We ran LDA on cubic AlNiTa6 in Pm-3 and found that its DOS near EF (about ±0.2 eV) is 1.386 states/eV per atom. We ran vdW-DF-cx on tetragonal AlTl2Mn5 in I4/mmm (remark: not the ground state) and found that its DOS near EF (about ±0.2 eV) is 0.857 states/eV per atom, its spin polarisation in the vicinity of the Fermi level is 3.89 % and its maximum spin magnetic moment on a single atom is 2.347 μB. When cubic Cu4Cd3GeBi4 in P-43m is calculated with PBEsol, the atomic volume is 21.8 Å3/atom. When palmierite-type Nb2Ba3O8 in R-3m is calculated with HSE06, the atomic volume is 17.5 Å3/atom. In the lab, it shows a volume of 17.29 Å³/atom (diffraction). When tetragonal AuCs5O2Te in P4/mmm is calculated with LDA (remark: doubtful), the directional harmonic mean hole mass ⟨1/mh*⟩⁻¹ is 1.534 m0. When rock-salt InN in Fm-3m is calculated with HSE06 (remark: doubtful: it includes the strain energy of another functional's geometry), the ΔE relative to R3m is 196.7 meV atom⁻¹. When tetragonal In8CoY2 in P4/mmm (constrained to the Sc2CoIn8 lattice) is calculated with PET-OMat-S (machine-learned potential), the modulus of rigidity (Hill average) is 36.23 GPa, the polycrystalline Young's modulus (Hill) is 93.79 GPa, the elastic tensor component C11 is 118.5 GPa, the elastic tensor component C12 is 49.67 GPa, the elastic tensor component C13 is 55.76 GPa and the elastic tensor component C33 is 126.1 GPa. We ran PET-OMat-S (machine-learned potential) on Li2MnGeSe4 in I-42m and found that its lowest ω_opt(Γ) (< 0 if imaginary) is 68.66 cm^-1. When monoclinic Pd6Rh2Mn in C2/m is calculated with r2SCAN (remark: not the ground state; doubtful), the atomic volume is 14.7 Å3/atom. We ran MACE-MPA-0 (machine-learned potential) on tetragonal RuCr8 in I4/mmm (remark: without LO-TO splitting) and found that its ω_max(Γ) is 293 cm^-1. When tetragonal InZn2As2 in I4/mmm is calculated with LDA, the lowest ω_opt(Γ) (< 0 if imaginary) is 29.47 cm^-1. We ran PBEsol on trigonal AlScSi2 in P-3m1 (constrained to the YAlSi2 lattice) and found that its incompressibility is 58 GPa. We ran PBEsol on trigonal Ni2SrO6 in P-31m and found that its incompressibility is 109 GPa. When trigonal In2P2SnO8 in P-3 is calculated with r2SCAN, the theoretical band gap Eg is 3.19 eV. When Ni8Sb2P in C2/m is calculated with PET-OMat-S (machine-learned potential) (remark: without LO-TO splitting), the ω_max(Γ) is 468 cm^-1. When Ba4Pd in Pm-3m is calculated with r2SCAN, the DOS near EF (about ±0.2 eV) is 0.802 states/eV per atom, the modulus of rigidity (Hill average) is 8.21 GPa, the polycrystalline Young's modulus (Hill) is 20.73 GPa, the elastic tensor component C11 is 25.58 GPa, the elastic tensor component C12 is 9.08 GPa and the elastic tensor component C44 is 8.18 GPa.